crystal; space group; case; experimental value; functional; remark; result
B₂C₂Y; No. 127; -; a = 5.351, c = 3.561 Å (powder X-ray diffraction); r²SCAN; -; "cell parameter a 5.336 Å; unit-cell edge length c 3.581 Å"
ordered Sn₀.₂₅Ge₀.₇₅Te; No. 8; (010) surface plane, 8.4 Å thick layer; -; GGA-PBEsol; -; "mean nearest-neighbour distance 2.801 Å; separation of the film's two opposite outermost atomic planes 6.628 Å; shortest interatomic distance 2.768 Å"
wurtzite boron phosphide; No. 186; (101̄0) surface plane, 11.0 Å thick layer; bulk BP (zinc blende, F-43m): band gap = 2.0 eV; HSE06@PBE; -; theoretical band-gap energy 1.27 eV
Al₂Ga₂GeO₈; No. 12; (001) surface plane, 22.9 Å thick layer; -; MS2; -; ionization potential (IP) 6.93 eV
CN₃TaW₃; No. 156; -; -; PET-OMat-S (machine-learned potential); -; "VRH shear modulus G 217.5 GPa; Young's modulus (Voigt–Reuss–Hill average) 541.6 GPa; single-crystal elastic constant C11 636.3 GPa; single-crystal elastic constant C12 242.4 GPa; single-crystal elastic constant C13 175.9 GPa; single-crystal elastic constant C33 725.4 GPa"
AuCuSn2; R3; -; -; LDA; doubtful: it includes the strain energy of another functional's geometry; ΔE_f -0.12 eV per atom
Mg₂N₄SiSn; No. 82; (100) surface plane, 7.1 Å thick layer; -; GGA-PBE; -; electron work function 5.11 eV
rock-salt strontium oxide; No. 225; (001) surface plane, 7.7 Å thick layer; -; SevenNet-l3i5 (machine-learned potential); -; E_surf 0.54 J/m^2
titanium arsenide (TiAs); No. 194; (112̄0) surface plane, 5.5 Å thick layer; -; r2SCAN+rVV10; -; theoretical band-gap energy 0.00 eV
GaInLi₂O₄; No. 164; -; -; MACE-MPA-0 (machine-learned potential); -; volume 12.6 Å3/atom
ordered CdSe₀.₅Te₀.₅; No. 156; -; -; Stillinger-Weber (force field); -; "VRH shear modulus G 24.31 GPa; Young's modulus (Voigt–Reuss–Hill average) 62.29 GPa; single-crystal elastic constant C11 80.80 GPa; single-crystal elastic constant C12 32.26 GPa; single-crystal elastic constant C13 28.70 GPa; single-crystal elastic constant C33 86.11 GPa"
platinum (Pt); -; (111) slab, ~12 Å thick, outermost Pt replaced by Cu; -; GGA-PBEsol; -; electron work function 4.76 eV
orthorhombic molybdenum digermanide; -; W replacing Mo, dopant: W, 25%; -; GGA-PBEsol; -; average DOS within approximately ±0.4 eV of the Fermi level 0.144 states/eV per atom
BrIMg; -; Te replacing I in a sheet, 1/12 substitution; -; GGA-PBEsol; -; "cell parameter a 3.960 Å; thickness between the outermost atoms 3.333 Å; mean dopant–neighbour distance over the 3 closest atoms 2.872 Å; ΔA_atom/A_atom -1.163 %"
ordered WSe₁.₅S₀.₅; No. 8; ultrathin sheet, 2-layer-thick film; -; LDA; -; hole conductivity effective mass (directional harmonic mean) 1.182 mₑ
Ag₂AuTi; No. 123; (110) surface plane, 7.1 Å thick layer; -; GGA-PBE; -; magnetic moment per atom 0.32 μB/atom
Al₂Ga₃InN₆; No. 8; -; -; GGA-PBE; -; average distance d_avg from N to the 4 nearest atoms 1.987 Å
Al3As2Sb; P3m1; (11-20) surface, 6.2 Å film; -; GGA-PBEsol; -; ionization potential (IP) 5.15 eV
ordered Mg₀.₈Zn₀.₂O; No. 71; (010) surface plane, 6.3 Å thick layer; -; LDA; -; EA 2.16 eV
β-silicon nitride; -; neutral N vacancy (site 1 of 2), 28-atom host supercell; undoped Si3N4 (amorphous): band gap = 5.0 eV (298 K); HSE; doubtful; "theoretical largest energy gap near the Fermi level 2.987 eV; cell spin magnetic moment 1 μB"
Ga₂In₂STe₃; No. 156; -; -; r2SCAN+D3(BJ); -; ΔE_f -0.48 eV per atom
C15 Pt₂Sr; -; neutral Sr vacancy, 24-atom host supercell; -; SCAN; -; average DOS within approximately ±0.4 eV of the Fermi level 0.491 states/eV per atom
AgCs₆CuO₂; No. 187; -; -; LDA; -; "ω_max(Γ) of the simulation cell 348.7 cm^-1; energy relative to the composition-weighted average of Cs₃AgO and Cs₃CuO in their P63/mmc forms 0.195 meV atom⁻¹"
SC16 GaAs; Pa-3; (110) surface, 9.7 Å film; bulk GaAs (sphalerite, F-43m): band gap = 1.43 eV (at Γ); LDA; -; theoretical lowest direct band-gap energy E_dir 0.344 eV
CN₃Ti₄; No. 65; neutral C vacancy, 32-site supercell, all Δμ = 0 relative to the elemental phases; -; PET-OMAD-S (machine-learned potential); -; formation enthalpy 1.23 eV
As₂Ga₅N₂P; No. 8; Si replacing Ga (site 1 of 5), dopant: Si, 20%; -; PBE+D3; -; theoretical E_LUMO − E_HOMO 0.000 eV
AlIn₂P₂Sb; No. 44; -; -; AM05; -; "theoretical largest energy gap near the Fermi level 0.469 eV; theoretical E_LUMO − E_HOMO 0.469 eV"
AuPb₄Pd; No. 97; -; -; TPSS; doubtful: it includes the strain energy of another functional's geometry; energy relative to the composition-weighted average of PdPb₂ and AuPb₂ in their I4/mcm forms 10.37 meV atom⁻¹
Cr₂N₅Ti₃; No. 12; (100) surface plane, 16.7 Å thick layer; -; GGA-PBEsol; -; magnetic moment per atom 0.24 μB/atom
Ag₃Au; No. 166; (112̄0) surface plane, 8.6 Å thick layer; -; GGA-PBEsol; -; theoretical band-gap energy 0.00 eV
Heusler MnNi₂Sn; -; (110) surface plane, 6.3 Å thick layer; -; GGA-PBE; -; "average DOS within approximately ±0.2 eV of the Fermi level 0.589 states/eV per atom; spin polarization near E_F -11.11 %; maximum site-projected spin moment 3.840 μB"
NbS₂Se₂V; No. 156; -; -; vdW-DF-cx; -; "average DOS within approximately ±0.4 eV of the Fermi level 0.603 states/eV per atom; spin polarization near E_F 14.87 %; maximum site-projected spin moment 0.806 μB"